Task: estimate the PET-OMat-S (machine-learned potential) result for La2Co2NiPt (space group Pmna, no. 53) (2/2 superlattice).
Answer: bulk modulus 89 GPa

Task: estimate the DFT-PBEsol result for PtAuAl (space group Cmme) (2 + 2 superlattice).
Answer: bulk modulus 181 GPa

Q: What does AFQMC give for cubic CaZrO3 (space group Pm-3m, no. 221)?
A: The bulk modulus is 169 GPa.
When CaZrO3 (GdFeO3-type perovskite, Pnma) is measured, the bulk modulus is 154 GPa (isothermal, from high-pressure compression).

Task: estimate the PET-OMat-S (machine-learned potential) result for NbMoW6 (space group Pmmn, no. 59) (2/2 superlattice).
Answer: bulk modulus 273 GPa

Q: What does PET-MAD-S 1.6 (machine-learned potential) give for Pt2Ag5Au5 (space group Pmma, no. 51) (2/2 superlattice)?
A: The bulk modulus is 117 GPa.

Task: estimate the SevenNet-l3i5 (machine-learned potential) result for LaTeO (space group Cmce, no. 64).
Answer: bulk modulus 69 GPa

Task: estimate the PET-OMat-S (machine-learned potential) result for Hf3Zr3PtPd (space group R3, no. 146) (1/1 superlattice).
Answer: bulk modulus 121 GPa

Task: estimate the PET-OMAD-S (machine-learned potential) result for ordered Hf0.5Zr0.5Nb2N (space group P4mm, no. 99) (1/1 superlattice).
Answer: bulk modulus 177 GPa

Q: What does DFT (LDA) give for FeCo4ZnGa2 (space group P4/mmm, no. 123)?
A: The bulk modulus is 228 GPa.

Task: estimate the EAM (force field) result for ordered Zr0.5Ti0.5TaCo (space group Cmme, no. 67) (2/2 superlattice).
Answer: bulk modulus 149 GPa

Task: estimate the WC result for rock-salt PbSe (space group Fm-3m).
Answer: bulk modulus 57 GPa
In the lab, it shows a bulk modulus of 47.7 GPa (cubic, from elastic constants).

Task: estimate the PET-OMat-S (machine-learned potential) result for Pt3Rh3Mg4In2 (space group P4/mmm, no. 123) (1/1 superlattice).
Answer: bulk modulus 124 GPa

Q: What does MACE-MPA-0 (machine-learned potential) give for post-perovskite NaZnF3?
A: The bulk modulus is 57 GPa.
Experiment gives it a bulk modulus of 69.88 GPa (synchrotron X-ray diffraction in a diamond anvil cell).

Q: What does MACE-MPA-0 (machine-learned potential) give for ordered Cs1.5Rb0.5Sn2BiSb (space group Cm, no. 8) (1/1 superlattice)?
A: The bulk modulus is 17 GPa.

Task: estimate the MACE-MPA-0 (machine-learned potential) result for Pt2Rh2CuAl3 (space group Pmm2) (2 + 2 superlattice).
Answer: bulk modulus 193 GPa

Task: estimate the MACE-MPA-0 (machine-learned potential) result for Nb2Cr3Co (space group R-3m, no. 166).
Answer: bulk modulus 192 GPa